Computed values

Calculations on Co6Al5Ge (No. 65) with DFT (r2SCAN) yield a largest spin moment within a sphere of 0.71 μB.
Calculations on Co2AgZn9 (No. 123) with DFT (r2SCAN) yield a largest spin moment within a sphere of 1.38 μB.
With DFT (r2SCAN), we obtain for skutterudite FeSb3 a largest spin moment within a sphere of 1.70 μB and a best other order less best altermagnet of -20 meV per magnetic atom.
Calculations on MnAl2Si (No. 194) with DFT (r2SCAN) yield a largest spin moment within a sphere of 0.80 μB.
Calculations on ZnFeO(PO4) (No. 9) with r²SCAN+U yield a largest spin moment within a sphere of 3.92 μB and a best other order less best altermagnet of -1.7 meV per magnetic atom.
With DFT (r2SCAN), we obtain for Mn2NiSb6 (No. 162) a largest spin moment within a sphere of 3.44 μB.
With r²SCAN+U, we obtain for CrTaO4 (Cmmm) a largest spin moment within a sphere of 2.45 μB.
Calculations on Y3RuSe (P21/m) with r²SCAN+rVV10 yield a largest spin moment within a sphere of 0.13 μB.
With r²SCAN+U+rVV10, we obtain for FeZrI6 (No. 162) a largest spin moment within a sphere of 3.63 μB.
With DFT (r2SCAN), we obtain for V6WCr2 (No. 2) a largest spin moment within a sphere of 1.66 μB.
With r²SCAN+U, we obtain for Ba2FeTeO6 (No. 139) a largest spin moment within a sphere of 3.40 μB.
With DFT (r2SCAN), we obtain for alpha-Cu(NO3)2 a largest spin moment within a sphere of 0.66 μB, a mean spin splitting in the top 1 eV of filled states of 0.008 eV, a mean spin splitting in the bottom 1 eV of empty states of 0.00 eV and a best other order less best altermagnet of 0.2 meV per magnetic atom.
Calculations on MgMnGe (No. 62) with DFT (r2SCAN) yield a largest spin moment within a sphere of 3.71 μB and a best other order less best altermagnet of -100 meV per magnetic atom. Experiment gives MgMnGe (P4/nmm) an ordered moment of 2.9 μB (powder, for Mn, 2 K, neutron diffraction).
With DFT (r2SCAN), we obtain for MgMnB4 (No. 191) a largest spin moment within a sphere of 3.12 μB.
With DFT (r2SCAN), we obtain for TaMn2Pt3 (No. 123) a largest spin moment within a sphere of 4.05 μB.
Calculations on YMn2AlC (No. 63) with DFT (r2SCAN) yield a largest spin moment within a sphere of 2.44 μB and a best other order less best altermagnet of -131 meV per magnetic atom.
Calculations on AgCmSe2 (No. 113) with r²SCAN+rVV10 yield a largest spin moment within a sphere of 6.72 μB and a best other order less best altermagnet of -5.3 meV per magnetic atom.
With DFT (r2SCAN), we obtain for CsCuScS3 (No. 63) a largest spin moment within a sphere of 0.28 μB.
With DFT (r2SCAN), we obtain for MnCoZn4 (No. 12) a largest spin moment within a sphere of 3.75 μB.
Calculations on Ni2IrPd (No. 123) with DFT (r2SCAN) yield a largest spin moment within a sphere of 0.79 μB.
With r²SCAN+U+rVV10, we obtain for Cs4MnSb2Br12 (No. 166) a largest spin moment within a sphere of 4.51 μB.
Calculations on ScTi2In4 (I4/mmm) with DFT (r2SCAN) yield a largest spin moment within a sphere of 0.90 μB.
With DFT (r2SCAN), we obtain for RuPd2Pt9 (No. 123) a largest spin moment within a sphere of 1.77 μB.
With DFT (r2SCAN), we obtain for UGeTe (I4/mmm) a largest spin moment within a sphere of 2.21 μB. As measured, UGeTe (I4/mmm) has an ordered moment of 1.5 μB (UGeTe type, for U).